DFT results

[PBE] Na15Li2Te2 (space group I4/mmm), ISPIN = 1: heat of formation = -0.29 eV atom⁻¹
[r²SCAN] Cs2TlSrBr5 (space group P-1): heat of formation = -1.89 eV atom⁻¹
[r²SCAN] Cs2AlH3 (space group Cmcm): heat of formation = -0.25 eV atom⁻¹
[r²SCAN+rVV10] CaTiO2(OH)2 (space group Fdd2): heat of formation = -2.53 eV atom⁻¹
[r²SCAN] LiMnFe2S4 (space group I-42m): heat of formation = -0.87 eV atom⁻¹
[r²SCAN+U] CsCr2F6 (space group F222): heat of formation = -2.93 eV atom⁻¹
[PBE] KMgAlF6 (space group F-43m): heat of formation = -3.38 eV atom⁻¹
[r²SCAN] NaNbO3 (space group Pna21): heat of formation = -2.74 eV atom⁻¹ [expt.: NaNbO3 (Pbcm): formation enthalpy = -1315.9 kJ/mol (298 K)]
[HSE06] hexagonal LiSrPO4 (space group P63): heat of formation = -2.79 eV atom⁻¹
[PBE] CsCl-type TmAu (space group Pm-3m): heat of formation = -0.90 eV atom⁻¹
[PBE] AuSnF8 (space group C2/m): heat of formation = -1.57 eV atom⁻¹
[r²SCAN] SmGa2 (space group P6/mmm): heat of formation = -0.81 eV atom⁻¹ [expt.: formation enthalpy = -221.1 kJ/mol (high-temperature direct synthesis calorimetry)]
[r²SCAN] Fe6NiRh (space group I4/mmm): heat of formation = -0.09 eV atom⁻¹
[r²SCAN+rVV10] Rb2NiVS4 (space group Fddd): heat of formation = -1.20 eV atom⁻¹
[r²SCAN+rVV10] GdTaO4 (space group P2/c): heat of formation = -3.57 eV atom⁻¹
[vdW-DF-cx] BN (space group Fmm2): heat of formation = -1.32 eV atom⁻¹ [expt.: BN (hexagonal, P63/mmc): formation enthalpy = -60.2 kcal/mol (298 K, fluorine combustion calorimetry)]
[r²SCAN] NaFeS2 (space group R3m): heat of formation = -0.81 eV atom⁻¹
[r²SCAN] NbCo4Be2Si2 (space group P4/nmm): heat of formation = -0.49 eV atom⁻¹
[r²SCAN] K3TaSe6 (space group C2), no spin: heat of formation = -1.03 eV atom⁻¹
[r²SCAN+U] LiV2O5 (space group C2/m): heat of formation = -2.29 eV atom⁻¹
[r²SCAN+U] Ti2O3 (space group C2/m): heat of formation = -3.09 eV atom⁻¹ [expt.: Ti2O3 (β, R-3c): formation enthalpy = -1520.9 kJ/mol (298 K)]
[r²SCAN+rVV10] NiFe2O2F4 (space group C2/m): heat of formation = -2.08 eV atom⁻¹
[r²SCAN] RbBaBi (space group Pnma): heat of formation = -0.91 eV atom⁻¹
[r²SCAN+rVV10] PbO (space group Cmce): heat of formation = -1.22 eV atom⁻¹ [expt.: PbO (litharge, P4/nmm): formation enthalpy = -219 kJ/mol (298 K)]
[r²SCAN] TlSe-type InTe: heat of formation = -0.39 eV atom⁻¹ [expt.: formation enthalpy = -71.2 kJ/mol (298.15 K, direct synthesis in a calorimetric bomb)]
[r²SCAN] LuPtIn (space group P-62m), ISPIN = 1: heat of formation = -1.09 eV atom⁻¹
[r²SCAN] Lu5IrPb2 (space group Cmcm): heat of formation = -0.69 eV atom⁻¹
[r²SCANh] LiZnN (space group F-43m): heat of formation = -0.40 eV atom⁻¹ [expt.: formation enthalpy = -137 kJ/mol (powder, high-temperature oxide melt drop solution calorimetry)]
[r²SCAN] Sr2Ca2Mn3O9 (space group Imm2): heat of formation = -2.67 eV atom⁻¹
[r²SCAN+rVV10] BaReO3Cl3 (space group P2_1): heat of formation = -2.04 eV atom⁻¹
[r²SCAN+rVV10] Cs2CuAuS2 (space group C2/m): heat of formation = -0.87 eV atom⁻¹
[r²SCAN] LuCoGeSi (space group Cmcm): heat of formation = -0.66 eV atom⁻¹